DFT results

formula & symmetry & system & experiment & functional & remark & result \\
\hline
gamma-La & - & at 4 GPa & La (Fm-3m) at ambient pressure: volume 37.03 Å³/atom (diffraction) & PBEsol & - & volume 31 Å³ per atom \\
NiW & Pmm2 & - & - & LDA & - & D(E) averaged from about 0.2 eV below to about 0.2 eV above EF 0.879 states/eV per atom \\
Gd2TiN3 & Immm & - & - & PBEsol & - & net spin moment 2.3 μB per atom \\
Ag3Sb & Pmm2, No. 25 & +1% biaxial strain parallel to (001) & - & PBEsol & doubtful & elastic strain energy 1.404 meV per atom \\